DFT results

compound & symmetry & case & method & remark & result & lab value \\
\hline
Sn4SSe5Te2 & P3m1 & +2% biaxial strain in the (0001) plane & PBE+D3(BJ) & doubtful & strain-induced change in total energy 4.966 meV atom⁻¹ & - \\
rhombohedral CdZnTe$_{2}$ & R3m & - & r²SCAN & - & E − E(P$\bar{4}$m2) 8.76 meV atom⁻¹ & - \\
chalcopyrite lithium indium diselenide & - & - & PBE & - & ρ 4.293 g/cc; avg. NN distance r$_{NN}$ 2.586 Å; lattice parameter a 6.040 Å; c lattice constant 11.86 Å; average nearest-neighbor distance at the 4-coordinate Li site 2.572 Å & a = 5.807, c = 11.81 Å (powder); LiInSe2 (orthorhombic, Pna21): density = 4.47 g/cm³ \\
Mo2 Re1 S8 W1 & P3m1 & - & PBE+D3(BJ) & - & volume per atom 17.2 Å^3/atom & - \\